Simulation summary

Crystal	Space group	Case	Functional	Remark	Result	experimental value
AsCoNi	P4/nmm	-	DFT (PBEsol)	-	highest phonon frequency at q = 0 for the cell used in the calculation 356.1 cm⁻¹	-
Cu2RuTi	P4/mmm	-	OFR2	-	density of electronic states g(E) within roughly 0.2 eV on either side of the Fermi level 0.268 states/eV per atom; avg. Fermi velocity vF 3.087 10⁵ m/s	-
RbCsTl2BrCl3	Pm	-	RS-DDH	-	theoretical Eg 5.40 eV	-
Ga2In	R-3m	-	DFT (r2SCAN)	-	ρλ perpendicular to the c-axis 11.51 10⁻¹⁶ Ω m²; (ρλ)_c 8.764 10⁻¹⁶ Ω m²	-
Au2S3Si	Cc	-	PBEsol+D3(BJ)	doubtful: it includes the strain energy of another functional's geometry	formation energy from the elements -0.28 eV/atom	-
ordered Ba0.5Sr0.5CaZnTe3	Amm2	-	DFT (r2SCAN)	-	formation energy from the elements -1.48 eV/atom	-
SiTi3	I4/mmm	-	hybrid DFT (HSE06)	without LO-TO splitting	highest Γ-point phonon frequency 341 cm⁻¹	-
AgAu2CsSe2	C2/m	-	r2SCAN+D3(BJ)-ATM	-	reciprocal of the direction-averaged inverse hole effective mass 0.461 m_0	-
γ′-gallium selenide	-	-	r2SCAN+D3(BJ)	-	frequency of the lowest Γ-point optical mode (negative values denote imaginary frequencies) 60.28 cm⁻¹; Tr(κL)/3 at 300 K 15.48 W/(m·K); in-plane (⊥ c) lattice thermal conductivity at 300 K 22.30 W/(m·K); directionally averaged lattice thermal conductivity at 300 K without isotope scattering 16.14 W/(m·K)	GaSe (phase not stated): thermal conductivity 9 W/(m K) (in the basal plane)
Br6Cs2IrK	Fm-3m	-	AM05	-	ν_VRH 0.306; polycrystalline longitudinal elastic wave velocity vl 2.244 km s⁻¹; vt (polycrystal) 1.186 km s⁻¹; θD from elastic constants 119.7 K	-
BrClCs4H2	P2/m	at p = 6 GPa	hybrid DFT (HSE06)	-	volume per atom 29.0 A^3/atom	-
M-YTaO4	C2/c	-	MACE-MPA-0 (machine-learned potential)	without LO-TO splitting	highest Γ-point phonon frequency 781 cm⁻¹	highest zone-centre phonon 825 cm⁻¹ (powder, Raman at room temperature)